{"compound": "tungsten tetrachloride", "space_group": "No. 12", "method": "DFT (LDA)", "spin moment per W atom [Bohr magnetons]": 0.00}
{"compound": "jalpaite (Ag₃CuS₂)", "method": "HSE06+D3", "lattice constant a [Å]": 8.095, "cell length c [Å]": 12.460, "experiment": "a = 8.671, c = 11.757 Å (diffraction)"}
{"compound": "γ-germanium nitride", "method": "DFT-r2SCAN", "mean atomic volume [A^3/atom]": 9.9}
{"compound": "CsInTe₂", "space_group": "No. 15", "method": "DFT-HSE06", "lattice constant a [Å]": 12.624, "b lattice parameter [Å]": 12.391, "cell length c [Å]": 18.487, "angle β between lattice vectors a and c [°]": 98.25}
{"compound": "RbOs₂O₆ β-pyrochlore", "method": "BLYP", "spin moment per Os atom [Bohr magnetons]": 0.00}
{"compound": "BaNd2CuO5", "space_group": "P4/mbm", "method": "DFT (LDA)", "clamped-ion dielectric permittivity ε(∞)": 5.85}
{"compound": "aluminum nitride", "method": "r2SCANh", "lattice constant a [Å]": 3.101, "cell length c [Å]": 4.965, "experiment": "a = 3.111, c = 4.974 Å (hexagonal, ceramic, after sintering at 4.95 GPa and 1700 C, X-ray diffraction)"}
{"compound": "EuTiO3", "space_group": "Pm-3m", "method": "vdW-DF3-opt2", "spin moment per Eu atom [Bohr magnetons]": 6.61}
{"compound": "full-Heusler Ru₂VSi", "method": "DFT-PBEsol", "spin moment per V atom [Bohr magnetons]": 0.74}
{"compound": "nickelphosphide (trinickel phosphide)", "method": "revPBE+D3", "elastic stiffness constant C33 [GPa]": 316, "elastic stiffness constant C44 [GPa]": 75.4, "elastic stiffness constant C66 [GPa]": 97.1}
{"compound": "Pb₄Ga₄GeS₁₂", "space_group": "No. 114", "system": "with r2SCAN cell and atomic positions", "method": "G0W0 from r2SCAN, plus r2SCAN's shift by spin-orbit coupling", "calculated band-gap energy [eV]": 3.15, "experiment": "band gap = 2.35 eV (tetragonal, approximate)"}
{"compound": "tetrapotassium hexaniobate", "space_group": "No. 33", "method": "r2SCANh", "mean atomic volume [A^3/atom]": 15.5, "experiment": "volume = 15.55 Å³/atom (diffraction)"}
{"compound": "LuFe₂O₄", "space_group": "No. 166", "method": "revPBE", "remark": "in its own antiferromagnetic order", "net magnetization [μB per atom]": 0.00, "experiment": "saturation moment per atom = 0.4143 μB (charge-ordered layered rhombohedral-derived, magnetisation)"}
{"compound": "stephanite (Ag₅SbS₄)", "method": "vdW-DF2", "mean atomic volume [A^3/atom]": 25.2, "experiment": "volume = 20.80 Å³/atom (diffraction)"}
{"compound": "rock-salt nickel oxide", "system": "based on the r²SCAN + U crystal structure", "method": "LC-ωPBE", "calculated minimum direct band gap [eV]": 10.13, "experiment": "NiO (R-3m): band gap = 4.0 eV (powder, O K-edge x-ray emission and absorption)"}
{"compound": "beta-SrCN2", "space_group": "R-3m", "method": "DFT-HSE06", "lattice constant a [Å]": 3.988, "cell length c [Å]": 15.050, "experiment": "a = 3.973, c = 15.028 Å (293 K, diffraction)"}